DFT results

compound; symmetry; case; functional; remark; result; measured
lanthanum ytterbium oxide perovskite; -; -; PBEsol; -; "lattice parameter a 5.982 Å; b 8.368 Å; c 5.791 Å"; a = 6.033, b = 8.432, c = 5.843 Å (powder, diffraction, on the paper's own axes)
MgPt2Ga; I4/mmm; -; r2SCAN; -; "lattice parameter a 4.061 Å; c 7.243 Å"; -
Ba3CaNi; R-3m; cobalt substitutional on nickel, site fraction 1/7; PBEsol; -; "lattice parameter a 8.528 Å; c 10.42 Å; average distance from the impurity site to the 6 nearest atoms 2.958 Å; volume change per atom -0.893 %"; -
Tl3FeCl5; Fmmm; -; PBEsol; -; "lattice parameter a 11.56 Å; b 11.56 Å; c 14.49 Å"; -
MgFe6P4; P-6m2; oxygen substitutional on phosphorus (6-fold site), site fraction 1/12; r2SCAN; doubtful: the cells may be in different spin or electronic states, so their differences needn't come from the stated change; "lattice parameter a 6.769 Å; c 3.355 Å; average distance from the impurity site to the 6 nearest atoms 2.321 Å; volume change per atom 7.117 %"; -
orthorhombic perovskite YGaO3; -; hafnium substitutional on yttrium, x_Hf = 25%; r2SCAN; -; "lattice parameter a 5.613 Å; b 7.630 Å; c 5.199 Å; average distance from the impurity site to the 8 nearest atoms 2.304 Å; volume change per atom 1.426 %"; -
Zr4NbC4; I4/m; -; r2SCAN; -; "lattice parameter a 7.329 Å; c 4.726 Å; crystal density 6.618 g cm⁻³; nearest-neighbor distance averaged over all atoms 2.218 Å; minimum atomic pair distance r_min 2.214 Å"; -
V2CS; R-3m; P substituting for S, 1 in 7; r2SCAN; -; "lattice parameter a 3.096 Å; c 16.48 Å; average distance from the impurity site to the 6 nearest atoms 2.478 Å; volume change per atom -0.251 %"; -
Cu2ZnGeTe4; I-4; Sn substituting for Zn, 1 in 4; r2SCAN; -; "lattice parameter a 6.092 Å; c 12.10 Å; average distance from the impurity site to the 4 nearest atoms 2.898 Å; volume change per atom 3.214 %"; -
RuNiSi; P3m1; platinum substitutional on ruthenium (next to 5 Ni, 3 Ru and 6 Si), x_Pt = 8.33%; r2SCAN; -; "lattice parameter a 4.019 Å; c 5.094 Å; average distance from the impurity site to the 14 nearest atoms 2.677 Å; volume change per atom 0.680 %"; -
TiCuAl5; R3m; -; PBEsol; -; "lattice parameter a 2.811 Å; c 47.41 Å"; -
PdAl4Si; I41/amd; -; r2SCAN; -; "lattice parameter a 5.949 Å; c 11.78 Å; crystal density 3.863 g cm⁻³; nearest-neighbor distance averaged over all atoms 2.544 Å; minimum atomic pair distance r_min 2.532 Å"; -
Ga5AlPSb5; P1; -; r2SCAN; -; "lattice parameter a 4.270 Å; b 7.392 Å; c 11.27 Å"; -
Fe3Co5; P4mm; manganese substitutional on iron (site 1 of 3), site fraction 1/12; r2SCAN; -; "lattice parameter a 2.820 Å; c 11.39 Å; average distance from the impurity site to the 8 nearest atoms 2.475 Å; volume change per atom 0.346 %"; -
Cr3Si-type triniobium aluminide; -; antimony substitutional on aluminum, site fraction 1/8; r2SCAN; -; "lattice parameter a 5.198 Å; average distance from the impurity site to the 12 nearest atoms 2.956 Å; volume change per atom 0.863 %"; -
ordered In0.75Ga0.25As; Pmm2; silicon substitutional on indium (site 2 of 2), site fraction 1/12; r2SCAN; -; "lattice parameter a 4.218 Å; b 8.458 Å; c 5.990 Å; average distance from the impurity site to the 4 nearest atoms 2.428 Å; volume change per atom -0.933 %"; -
silver indium telluride; Pna21; zinc substitutional on indium, site fraction 1/8; r2SCAN; -; "lattice parameter a 7.813 Å; b 9.126 Å; c 7.517 Å; average distance from the impurity site to the 4 nearest atoms 2.655 Å; volume change per atom -1.823 %"; -
NbMoSn4; I4/mcm; antimony substitutional on tin, site fraction 1/16; r2SCAN; -; "lattice parameter a 6.822 Å; c 11.25 Å; average distance from the impurity site to the 13 nearest atoms 3.264 Å; volume change per atom -0.105 %"; -
Mg2CrCo3S8; R-3m; zinc substitutional on cobalt, site fraction 1/6; r2SCAN; not the ground state; "lattice parameter a 7.007 Å; c 17.24 Å; average distance from the impurity site to the 6 nearest atoms 2.460 Å; volume change per atom 1.989 %"; -
Mo4C3; R3m; -; r2SCAN; -; "lattice parameter a 3.014 Å; c 29.91 Å; crystal density 8.889 g cm⁻³; nearest-neighbor distance averaged over all atoms 2.134 Å; minimum atomic pair distance r_min 2.066 Å"; -
GdAu2In; Fm-3m; -; PBEsol; -; "lattice parameter a 6.926 Å; crystal density 13.31 g cm⁻³; nearest-neighbor distance averaged over all atoms 2.999 Å; minimum atomic pair distance r_min 2.999 Å"; a = 6.94 Å
K3BP2; C2/c; -; HSE06; -; "lattice parameter a 9.451 Å; b 8.907 Å; c 8.926 Å"; a = 9.362, b = 8.894, c = 9.013 Å (on the paper's own axes)
stannite Cu2CdSnS4; I-42m; Na substituting for Sn, 1 in 4; r2SCAN; -; "lattice parameter a 5.551 Å; c 11.08 Å; average distance from the impurity site to the 4 nearest atoms 2.610 Å; volume change per atom 0.639 %"; -
MgCdHgS3; P3m1; indium substitutional on cadmium (site 1 of 2), site fraction 1/8; r2SCAN; -; "lattice parameter a 4.135 Å; c 20.15 Å; average distance from the impurity site to the 4 nearest atoms 2.516 Å; volume change per atom 0.770 %"; -
InPO4; I41/amd; Cd substituting for In, 1 in 6; r2SCAN; -; "lattice parameter a 6.721 Å; c 5.932 Å; average distance from the impurity site to the 8 nearest atoms 2.323 Å; volume change per atom 1.457 %"; -
Ti3InAl2; P4/mmm; molybdenum substitutional on titanium (next to 8 Al and 4 Ti), site fraction 1/12; r2SCAN; -; "lattice parameter a 2.874 Å; c 12.25 Å; average distance from the impurity site to the 12 nearest atoms 2.821 Å; volume change per atom -0.795 %"; -
ScZrPtPd; F-43m; -; r2SCAN; -; "lattice parameter a 6.630 Å; crystal density 9.974 g cm⁻³; nearest-neighbor distance averaged over all atoms 2.871 Å; minimum atomic pair distance r_min 2.871 Å"; -
SrB2F8; C2/m; aluminum substitutional on boron, site fraction 1/8; r2SCAN; -; "lattice parameter a 11.92 Å; b 4.960 Å; c 4.687 Å; average distance from the impurity site to the 4 nearest atoms 1.675 Å; volume change per atom 3.245 %"; -
Ag2Cu3NiSn2; Pm; -; r2SCAN; -; "lattice parameter a 4.795 Å; b 4.404 Å; c 5.830 Å"; -
MgGeNb2O8; Cm; titanium substitutional on niobium (site 2 of 2), site fraction 1/8; r2SCAN; -; "lattice parameter a 12.45 Å; b 3.806 Å; c 6.590 Å; average distance from the impurity site to the 6 nearest atoms 2.011 Å; volume change per atom -0.388 %"; -
purple plague (AuAl2); Fm-3m; Zn substituting for Al, 1 in 16; r2SCAN; -; "lattice parameter a 6.007 Å; average distance from the impurity site to the 4 nearest atoms 2.637 Å; volume change per atom 0.089 %"; -
HfVF6; Fm-3m; -; HSE06; -; lattice parameter a 8.157 Å; a = 8.042 Å (diffraction)